First-principles data

Compound; Symmetry; System; Functional; Remark; Result; measured
monoclinic CdScS₂Cl; P2/m, #10; -; r²SCAN; -; mh* (harmonic average over directions) 0.552 m₀; -
Sr2HfNbO6; P4/mmm; -; PBEsol; -; B0 182 GPa; -
trigonal Sc₂Ge₂S₅; P3̄m1, #164; -; HSE06; -; computed Eg (direct) 1.375 eV; -
spinel Y2CdS4; Fd-3m; at 0.5 GPa; r²SCAN; -; mh* (harmonic average over directions) 0.564 m₀; -
NaPF4; Cmcm; -; r²SCAN; -; formation energy -2.5 eV atom⁻¹; -
orthorhombic ordered Sn₀.₅Si₀.₅C; Pmm2, #25; -; rev-vdW-DF2; -; "volumetric mass density 4.768 g/cm³; avg. NN distance rNN 1.860 Å; lattice parameter a 2.637 Å; b-axis lattice constant 3.057 Å; cell length c 7.379 Å; mean bond length between the Sn site and its 4 nearest neighbours 2.529 Å"; -
rhombohedral Cd₂PI; R3m, #160; -; PBE+D3(BJ); -; B0 30 GPa; -
monoclinic HfSSe; P2₁/m, #11; uniaxial strain ε = -0.8% along [001]; SevenNet-l3i5+D3(BJ) (machine-learned potential); -; "energy difference ΔE with respect to the unstrained lattice 0.464 meV/atom; uniaxial normal stress (compression negative) -0.793 GPa"; -
fluorite-type PtSn2; Fm-3m; -; PBEsol; -; "DOS near EF (about ±0.2 eV) 0.347 states/eV per atom; ⟨vF⟩ 8.807 10⁵ m/s"; -
tetragonal barium calcium manganese oxide (BaCaMn₂O₆); P4/mmm, #123; +1.5% biaxial strain parallel to (001); PBE; not the ground state; magnetic moment per atom 0.6 μ_B/atom; -
SnGeC14; P-4m2; +0.5% biaxial strain in the (001) plane; MACE-MPA-0 (machine-learned potential); -; average volume per atom 7 Å3/atom; -
Mg2Zn3O5; R-3m; +1% uniaxial strain along [11-20]; PET-OMAD-S (machine-learned potential); -; average volume per atom 10 Å3/atom; -
Zn3SSe2; I-4m2; -; revPBE+D3(BJ); -; "elastic modulus C33 84.51 GPa; elastic modulus C44 35.47 GPa; ν_VRH 0.327; polycrystalline longitudinal sound velocity 4.541 km s⁻¹; polycrystalline transverse sound velocity 2.305 km s⁻¹; ΘD (elastic) 274.7 K"; -
tetragonal tantalum molybdenum carbide (TaMoC₂); P4/mmm, #123; uniaxial strain ε = +2% along [110]; PET-MAD-S 1.6 (machine-learned potential); -; average volume per atom 11 Å3/atom; -
tetragonal potassium cadmium antimonide (KCdSb); P4/nmm, #129; uniaxial strain ε = -1.5% along [110]; r2SCAN+SOC; -; computed band gap 0.0 eV; -
trigonal scandium yttrium aluminum oxide (ScYAl₂O₆); P3̄m1, #164; +1.6% biaxial strain parallel to (112̄0); PBEsol; -; computed Eg (direct) 4.057 eV; -
orthorhombic CaSeO₄ (calcium selenate); Cmcm, #63; -; PBEsol; -; formation energy -1.7 eV atom⁻¹; CaSeO4 (phase not stated): formation enthalpy = -265.25 kcal/mol (298 K)
AuAlH4; Cmmm; -; rev-vdW-DF2; -; DOS near EF (about ±0.2 eV) 0.022 states/eV per atom; -
Mo4Te7S; Cm; +1.5% biaxial strain in the (001) plane; rev-vdW-DF2; -; "energy difference ΔE with respect to the unstrained lattice 2.764 meV/atom; mean in-plane stress σ∥ (positive = tensile) 1.246 GPa"; -
cubic gallium ruthenium carbide (GaRu₃C); Pm3̄m, #221; -; PET-OMat-S (machine-learned potential); -; average volume per atom 13 Å3/atom; -
orthorhombic Fe₂TiO₅ (iron(III) titanate); Cmc2₁, #36; uniaxial strain ε = -3% along [100]; PET-OMat-S (machine-learned potential); -; average volume per atom 12 Å3/atom; unstrained Fe2TiO5 (C2/c): volume = 10.43 Å³/atom (diffraction)
rhombohedral IrAl₅ intermetallic; R3̄c, #167; +0.8% biaxial strain parallel to (0001); PET-OMat-S (machine-learned potential); -; "energy difference ΔE with respect to the unstrained lattice 1.145 meV/atom; mean in-plane stress σ∥ (positive = tensile) 1.467 GPa"; -
SnGeS2Se2; -; sheet, +1% uniaxial strain along a shortest lattice vector; MS2; -; computed Eg (direct) 0.748 eV; -
monoclinic ordered InAs₀.₂₅Sb₀.₇₅; Cm, #8; -; PET-MAD-S 1.6 (machine-learned potential); -; average volume per atom 33 Å3/atom; -
rhombohedral CdSnN₂ (cadmium tin nitride); R3m, #160; with the lattice vectors of ZnSnN₂; PBE; -; DOS near EF (about ±0.2 eV) 0.143 states/eV per atom; -
InGa5Al2P8; Cm; -; PBE; -; electron effective mass m* 0.15 m₀; -
Ga2TeSe; P-6m2; at 1 GPa; PBE+D3(BJ); -; minimum optical phonon frequency ω_min at the Γ point (imaginary modes negative) 22.65 1/cm; -
2H-tungsten(IV) telluride; -; -; rev-vdW-DF2; -; "elastic modulus C33 46.93 GPa; elastic modulus C44 21.17 GPa; ν_VRH 0.177"; -
Ta3SbO10; Pm; -; BLYP; -; computed band gap 1.0 eV; -
Sn3Si5; Pm; -; GFN1-xTB (tight binding); -; B0 74 GPa; -
In3GaSe4; I-42m; -; PET-MAD-S 1.6 (machine-learned potential); -; average volume per atom 27 Å3/atom; -
orthorhombic barium bismuth tantalum oxide (Ba₂BiTaO₆); Pmm2, #25; with the lattice vectors of Pb₂BiTaO₆; rev-vdW-DF2; doubtful; mh* (harmonic average over directions) 1.164 m₀; -